Computed values

DFT-PBE gives MoCrSe6 (Fm-3m, no. 225) (keeping the MoCrS6 lattice) a N(E) within ~0.2 eV of EF of 0.782 states/eV per atom, a spin polarization around the Fermi energy of 13.18 % and a max. atomic spin moment ms of 1.297 μB.
DFT (r2SCAN) gives HfVO4 (Pmc21, no. 26) a N(E) within ~0.4 eV of EF of 0.125 states/eV per atom, a spin polarization around the Fermi energy of 99.18 % and a max. atomic spin moment ms of 0.783 μB.
AM05 gives NaCl-type SnAs a bulk elastic modulus of 72 GPa.
PBE0@PBE predicts that ZnSiO3 (Ibam, no. 72) ((100) in-plane biaxial strain of +2%) has a calculated E_gap of 6.12 eV.
DFT-PBE predicts that rock-salt MgS has a directional harmonic mean hole mass ⟨1/mh*⟩⁻¹ of 0.496 m₀.
vdW-DF gives a 2D sheet of Y2Ge2S5 a VBM depth below vacuum of 6.81 eV.
DFT (r2SCAN) predicts that TiNb3O8 (Immm, no. 71) ((001) in-plane biaxial strain of -3%) has a lattice parameter a of 5.763 angstrom, a b of 6.526 angstrom, a cell length c of 6.961 angstrom, a mass density of 5.767 g/cm^3, a mean nearest-neighbor separation of 1.942 angstrom and a minimum distance from Ti to its nearest neighbors of 1.917 angstrom.
SevenNet-0 (machine-learned potential) predicts that Ba3SiSe (Pm-3m) (remark: without LO-TO splitting) has a highest-frequency Γ mode without LO–TO splitting of 185 1/cm.
PET-OMat-S (machine-learned potential) predicts that HfNbV2O8 (C2/m, no. 12) ((100) in-plane biaxial strain of +1.2%) has a mean atomic volume of 11.7 Å^3/atom.
DFT (r2SCAN) predicts that a sheet of Ge2S3Se (remark: doubtful) has a conduction-band effective mass of 0.28 m₀.
DFT (LDA) gives GaAlSb2 (P3m1) (+0.5% uniaxial strain along [1-100]) an E_strained − E_unstrained of 0.171 meV per atom and a uniaxial normal stress (compression negative) of 0.424 GPa.
DFT-PBE predicts that CaPbAl4Se8 (P422) has a directional harmonic mean hole mass ⟨1/mh*⟩⁻¹ of 1.083 m₀.
DFT-PBE gives hexagonal close-packed Ir ((11-20) in-plane biaxial strain of -3%) (remark: doubtful) a ⟨vF⟩ of 4.960 10⁵ m/s.
DFT-PBE gives PtPdGeSi (P21/m, no. 11) ((001) in-plane biaxial strain of -1%) a N(E) within ~0.2 eV of EF of 0.297 states/eV per atom, an E_strained − E_unstrained of 2.009 meV per atom and an average in-plane stress (tensile positive) of -1.920 GPa.
HSE06@PBE gives MgHgW2O8 (P2, no. 3) a calculated E_gap of 4.02 eV.
PBE+D3 predicts that GeSnO2 (P4mm, no. 99) (under an applied pressure of 2 GPa) has a mean atomic volume of 15.6 Å^3/atom.
HSE06@PBE gives Ge4SSe2Te (Pm, no. 6) ((001) in-plane biaxial strain of +0.5%) a calculated direct band gap of 1.154 eV.
DFT-PBEsol predicts that a 2D sheet of CuSnO2 (under an in-plane biaxial strain of +1.6%) has a mean nearest-neighbor separation of 2.021 angstrom, a thickness between the outermost atoms of 1.470 angstrom, a minimum distance from O to its nearest neighbors of 1.946 angstrom and a longest O bond length in the first coordination shell of 1.946 angstrom.
GLLB-SC predicts that SnHf2N4 (Imma) has a directional harmonic mean hole mass ⟨1/mh*⟩⁻¹ of 0.700 m₀.
LDA+SOC predicts that 2H-WSe2 (remark: without LO-TO splitting) has a highest-frequency Γ mode without LO–TO splitting of 309 1/cm. In the lab, it shows a highest zone-centre phonon of 310 cm⁻¹ (resonant Raman scattering).
AM05 predicts that LaLuO3 (P3m1) (-0.8% biaxial strain in the (0001) plane) has a calculated direct band gap of 4.385 eV. When unstrained LaLuO3 (perovskite, Pnma) is measured, the optical gap is 5.6 eV.
GFN1-xTB (tight binding) predicts that B6N5P (Cm) (-1.2% biaxial strain in the (001) plane) has an E_strained − E_unstrained of 4.613 meV per atom and an average in-plane stress (tensile positive) of -9.211 GPa.
DFT (LDA) gives InAlN2 (P3m1, no. 156) (under uniaxial strain of +3% in the [0001] direction, other dimensions fixed) a calculated E_gap of 0.49 eV. Measurements on Al0.5In0.5N (alloy, wurtzite, P63mc) find an optical gap of 2.56 eV (film, sputtered on sapphire, degenerate n-type 10^20-10^21 cm-3, Burstein-Moss shifted).
DFT-PBE predicts that cubic CaRuO3 (Pm-3m) has a mean atomic volume of 12.0 Å^3/atom. As measured, CaRuO3 (Pnma) has a volume of 11.29 Å³/atom (diffraction).